DFT results

HSE06 gives Cu3Sc2YO6 (space group C2/m) a calculated density of 4.738 g/cm3, an average nearest-neighbor distance of 1.914 Å, a unit-cell parameter a of 5.754 Å, a lattice parameter b of 9.969 Å, a lattice parameter c of 6.002 Å and an angle β between the conventional lattice vectors a and c of 108.6 deg. PBEsol gives L12 NiPt3 (remark: doubtful) a net magnetization of 0.31 μB/atom. r2SCAN+D3(BJ) predicts that Ca5SrP3At3 (space group Cm) (remark: doubtful) has a conduction-band effective mass of 0.49 m_0. PBEsol predicts that ZrNi2 (space group Fd-3m) has a mean atomic volume of 13.5 A^3/atom. Measurements on it find a volume of 13.78 Å³/atom (diffraction). r²SCAN gives rocksalt germanium monotelluride a unit-cell parameter a of 5.974 Å, a calculated density of 6.237 g/cm3 and an average nearest-neighbor distance of 2.987 Å. In the lab, GeTe (Fm-3m) shows a = 6.01 Å (β, rock-salt, high-temperature phase, stable above 630-700 K) and a density of 6.14 g/cm³ (halite). rVV10 predicts that ReTiV2S8 (space group Pmm2) has a lowest Γ-point phonon frequency excluding acoustic modes (imaginary reported as negative) of 27.50 cm^-1. rVV10 gives Hf3PtSe6Te2 (space group P2/m) a GH of 18.25 GPa, a Young's modulus (Voigt–Reuss–Hill average) of 46.14 GPa and an isotropic Poisson ratio (VRH) of 0.264. r2SCAN+SOC gives Ru3WTaTi (space group P3m1) a formation energy from the elements of -0.27 eV atom⁻¹. MS1 gives Al2CuTa (space group P4/mmm) (on the lattice of TaCuGa2) a density of states within about 0.2 eV of the Fermi energy of 0.259 states/eV per atom and a mean Fermi speed of 6.548 10⁵ m/s. r²SCAN gives distrontium stannate (space group Cmce) (remark: without LO-TO splitting) a highest-frequency Γ mode without LO–TO splitting of 766 cm^-1. PBEsol predicts that BiPdCe (space group P6_3/mmc) (on the lattice of CePdSb) has a density of states within about 0.2 eV of the Fermi energy of 2.653 states/eV per atom, a spin polarization P close to the Fermi level of 91.88 % and a largest single-site spin moment (m_max) of 0.866 μB. optB88-vdW predicts that GeSiC (space group Imm2) (+3% uniaxial strain along [100]) has a mean atomic volume of 15.0 A^3/atom. HSE06 gives CdCaSe2 (space group R-3m) (on the lattice of CaMgSe2) a calculated band-gap energy of 2.80 eV. rVV10 predicts that SnHfS2Te2 (space group P3m1) has a mean atomic volume of 27.4 A^3/atom. SevenNet-0 (machine-learned potential) predicts that KScTi2O6 (space group Imm2) has a mean atomic volume of 11.4 A^3/atom. r2SCAN-L gives AlGaZr (space group P4/nmm) a density of states within about 0.2 eV of the Fermi energy of 0.415 states/eV per atom. r²SCAN gives L12 Pt3Ag (space group Pm-3m) a mean atomic volume of 15.6 A^3/atom. Experimentally, it has a volume of 14.83 Å³/atom (diffraction). PET-OMat-S (machine-learned potential) predicts that PNO (space group I212121) (+0.8% uniaxial strain along [100]) has a mean atomic volume of 13.1 A^3/atom. r²SCAN gives AuIrTe2 (space group R-3m) a conduction-band effective mass of 0.28 m_0. PBEsol predicts that HfBaP2 (space group R-3m) has a lowest Γ-point phonon frequency excluding acoustic modes (imaginary reported as negative) of 88.18 cm^-1. r²SCAN predicts that MgTi2O4 (space group Fd-3m) (+3% biaxial strain in the (110) plane, other dimensions held) (remark: without LO-TO splitting) has a highest-frequency Γ mode without LO–TO splitting of 598 cm^-1. PBEsol predicts that Au2BaSiSe2Te2 (space group C2) has a formation energy from the elements of -0.59 eV atom⁻¹. HISS gives LiRbTeI6 (space group P312) (remark: without LO-TO splitting) a highest-frequency Γ mode without LO–TO splitting of 222 cm^-1. LDA predicts that NiCu2ScB (space group P4/mmm) (on the lattice of ScIr2NiB) has a density of states within about 0.2 eV of the Fermi energy of 0.559 states/eV per atom and a largest single-site spin moment (m_max) of 0.000 μB. PBEsol predicts that AlGa3In2As6 (space group P3m1) (remark: doubtful) has a c-axis lattice thermal conductivity at room temperature of 9.620 W m⁻¹ K⁻¹. HSEsol predicts that Al3PtLu2 (space group R-3m) (on the lattice of La2PtAl3) has a density of states within about 0.2 eV of the Fermi energy of 0.519 states/eV per atom. PBEsol gives Cd2Si2P3As (space group C2) a formation energy from the elements of -0.18 eV atom⁻¹. Stillinger-Weber (force field) predicts that Zn5S4Te (space group P3m1) (-2% uniaxial strain along [1-100]) has a mean atomic volume of 21.7 A^3/atom. B1WC gives MgNb2S6 (space group C2/m) (on the lattice of MgV2S6) a calculated minimum direct band gap of 2.226 eV. WC gives CdZn3O4 (space group R-3m) (remark: doubtful) a directionally averaged hole effective mass (harmonic mean) of 0.754 m_0. SevenNet-l3i5 (machine-learned potential) predicts that Cu2SiS3 (space group Cmc2_1) (-3% biaxial strain in the (001) plane) has a lowest Γ-point phonon frequency excluding acoustic modes (imaginary reported as negative) of 71.61 cm^-1. PBEsol predicts that SnHgCu2SeTe3 (space group Cm) has a unit-cell parameter a of 8.642 Å, a lattice parameter b of 8.631 Å, a lattice parameter c of 7.389 Å, a calculated density of 6.714 g/cm3, an average nearest-neighbor distance of 2.520 Å and an angle β between the conventional lattice vectors a and c of 125.4 deg.